Computed values

When Ba3Mg3CuAu2 in P-62m is calculated with r²SCAN, the volume per atom is 29.3 Å³ per atom. We ran r²SCAN+D3(BJ)-ATM on Hg3S2Se in Cc and found that its volume per atom is 26.8 Å³ per atom. When orthorhombic Ta2W6NbMo in Amm2 is calculated with r²SCAN+SOC, the volume per atom is 16.4 Å³ per atom. When Fe2CoNi4 in R3m is calculated with r²SCAN, the volume per atom is 10.9 Å³ per atom. When tetragonal BSiGeP in P-4 is calculated with PET-OMat-S (machine-learned potential), the volume per atom is 16.2 Å³ per atom. We ran r²SCAN+D3(BJ)-ATM+SOC on Cs3Rb2CuSb2 in R-3m and found that its volume per atom is 41.2 Å³ per atom. We ran HSE on scheelite-type ScVO4 in I4_1/a and found that its volume per atom is 10.4 Å³ per atom. Measurements on ScVO4 (I41/amd) find a volume of 11.72 Å³/atom (diffraction). When rhombohedral Mg3V2O8 in R-3m is calculated with PET-OMat-S (machine-learned potential), the volume per atom is 11.7 Å³ per atom. We ran r²SCAN on Ca2CuAu in Cmmm and found that its volume per atom is 22.8 Å³ per atom. We ran r²SCAN+D3(BJ) on monoclinic Hf3PtS4Te4 in P2/m and found that its volume per atom is 26.6 Å³ per atom. When orthorhombic Re3Fe3AlGa in Fmmm is calculated with r²SCAN, the volume per atom is 13.5 Å³ per atom. We ran HSE on trigonal BaOsCoO6 in P312 and found that its volume per atom is 14.0 Å³ per atom. We ran PET-OMat-S+D3(BJ) (machine-learned potential) on monoclinic HgIn2PbI2Cl2 in Cm and found that its volume per atom is 33.4 Å³ per atom. When Fe5W3B8 in C2 is calculated with GGA-PBEsol, the volume per atom is 8.9 Å³ per atom. When AlB2-type MgB2 is calculated with GGA-PBEsol, the volume per atom is 9.5 Å³ per atom. Experiment gives MgB2 (P6/mmm) a volume of 9.68 Å³/atom (diffraction). We ran r²SCAN on orthorhombic BaLaCuS3 in Cmcm and found that its volume per atom is 25.2 Å³ per atom.